Within PBE0, Cd2K2O7Si2 (P-31m, trigonal) (remark: without LO-TO splitting) is found to have a highest phonon wavenumber at q = 0 (without LO–TO splitting) of 990 cm^-1.
Experiment gives AsO4Y (I41/amd) a highest zone-centre phonon of 888 cm⁻¹ (powder, Raman). scheelite-type AsO4Y (I41/a, tetragonal) was studied in r2SCAN meta-GGA (remark: without LO-TO splitting), where its highest phonon wavenumber at q = 0 (without LO–TO splitting) equals 828 cm^-1.
Experiment gives Nb2O7Sr2 (Cmc21) a highest zone-centre phonon of 864.9 cm⁻¹ (300 K, Raman scattering). Within r2SCANh, layered perovskite Nb2O7Sr2 (Cmc21, orthorhombic) (remark: without LO-TO splitting) is found to have a highest phonon wavenumber at q = 0 (without LO–TO splitting) of 877 cm^-1.
Within r2SCAN meta-GGA, InAl3N4 (Cm) (remark: without LO-TO splitting) is found to have a highest phonon wavenumber at q = 0 (without LO–TO splitting) of 742 cm^-1.
Pb5Zr2Ti3O15 (Pmm2) was studied in r2SCANh (remark: without LO-TO splitting), where its highest phonon wavenumber at q = 0 (without LO–TO splitting) equals 753 cm^-1.
Within r2SCAN+U, FeO5Ti2 (Cmcm, orthorhombic) (remark: without LO-TO splitting) is found to have a highest phonon wavenumber at q = 0 (without LO–TO splitting) of 764 cm^-1.
Within r2SCAN meta-GGA, Gd2ZrO5 (P21/c) (remark: without LO-TO splitting) is found to have a highest phonon wavenumber at q = 0 (without LO–TO splitting) of 733 cm^-1.
Within HSE06 hybrid DFT, Mg4Mo2O9 (P-3c1, trigonal) (remark: without LO-TO splitting) is found to have a highest phonon wavenumber at q = 0 (without LO–TO splitting) of 802 cm^-1.
As2FeS4 (Pnma, orthorhombic) was studied in r2SCAN meta-GGA (remark: without LO-TO splitting), where its highest phonon wavenumber at q = 0 (without LO–TO splitting) equals 390 cm^-1.
Ca3O8V2 (C2/m, monoclinic) was studied in HSE06 hybrid DFT (remark: without LO-TO splitting), where its highest phonon wavenumber at q = 0 (without LO–TO splitting) equals 958 cm^-1.
Within r2SCAN meta-GGA, Ag2GeMnS4 (I-4, tetragonal) (remark: without LO-TO splitting) is found to have a highest phonon wavenumber at q = 0 (without LO–TO splitting) of 368 cm^-1.
Within r2SCANh, BaO6W2 (C2/m, monoclinic) (remark: without LO-TO splitting) is found to have a highest phonon wavenumber at q = 0 (without LO–TO splitting) of 784 cm^-1.